Computed values

Q: What does r2SCAN meta-GGA give for the (11-20) surface of SnZrBr6 [R-3] (17.1 Å film)?
A: The avg. NN distance rNN is 2.610 Å, the slab thickness between the outermost nuclei is 17.22 Å and the shortest interatomic distance d_min is 2.488 Å.

Q: What does MACE-MPA-0 (machine-learned potential) give for a Pd-on-Au substitution (site 1 of 3) in orthorhombic Ni3Au5 [No. 65] (1 out of 20)?
A: The substitution energy is -0.3 eV.

Task: estimate the r2SCAN meta-GGA result for a Ni-on-Fe substitution in monoclinic LiFeW2O8 [No. 15] (1 out of 4) (remark: not the ground state).
Answer: maximum site-projected spin moment 4.023 μB

Task: estimate the LAK result for trigonal GeSi5C2 [No. 156].
Answer: DOS within ~0.4 eV of EF 0.144 states/eV per atom

Q: What does r2SCAN+rVV10 give for a neutral N vacancy (site 1 of 3) in Nb4VN5 [P-6m2] (40-atom cell, from the pure elements)?
A: The E_form is 4.9 eV.

Task: estimate the r2SCAN meta-GGA result for monoclinic FeCu2Co2Pt4 [No. 8].
Answer: DOS within ~0.4 eV of EF 0.608 states/eV per atom, spin polarization near EF -49.06 %, maximum site-projected spin moment 3.261 μB and ΔE_mix vs. C2/m Fe3Co2Pt4 and C2/m Cu3Co2Pt4 9.846 meV/atom

Q: What does HSE06 hybrid DFT give for the (100) surface of Ba2ThS6 [P42/nmc] (8.2 Å film)?
A: The computed bandgap is 1.7 eV.
Measurements on bulk Ba2ThS6 (P42/nmc) find a band gap of 2.46 eV (optical measurement).

Q: What does r2SCAN+SOC give for a Pb-on-Hf substitution in tetragonal HfTi4NbN6 [No. 99] (1 out of 4)?
A: The DOS within ~0.4 eV of EF is 0.352 states/eV per atom.

Q: What does PBEsol0 give for a N-on-O substitution in tetragonal NaLiSeO4 [No. 82] (x_N = 25%)?
A: The computed largest Eg near the Fermi energy is 3.430 eV, the computed energy separation between the highest filled and lowest empty states is 3.430 eV, the net spin magnetization integrated over the cell is 1 μB and the maximum site-projected spin moment is 0.587 μB.

Q: What does PBEsol+D3(BJ) give for tetragonal Ga3Al2As2Sb3 [No. 119] (remark: doubtful: the gap is so narrow that the bands may be inverted)?
A: The direction-averaged hole mass mh (harmonic mean) is 0.069 m0.

Q: What does r2SCAN meta-GGA give for the tetragonal Co4Pt5Ni4 (100) surface [No. 87] (film 9.4 angstroms in thickness)?
A: The electron work function is 4.7 eV.

Q: What does SCAN give for a neutral missing O atom (2-fold site) in a sheet of HfMo2O8 (hafnium molybdate) (33 atoms per supercell, pure elements as reference) (remark: doubtful: it includes the strain energy of another functional's geometry)?
A: The E_form is 5.5 eV.

Q: What does HSE06 hybrid DFT give for the monoclinic SrSnS2 (100) surface [No. 11] (film 8.4 angstroms in thickness)?
A: The computed bandgap is 1.9 eV.

Q: What does DFT (PBEsol) give for the tetragonal VCo8 (110) surface [No. 139] (film 5.2 angstroms in thickness) (remark: doubtful)?
A: The computed bandgap is 0.0 eV.

Q: What does r2SCAN+SOC give for a 2D sheet of Hf2TaSe6?
A: The DOS within ~0.4 eV of EF is 0.371 states/eV per atom.

Q: What does HISS give for the tetragonal Fe5Ir (101) surface [No. 123] (film 10.7 angstroms in thickness)?
A: The electron work function is 3.9 eV.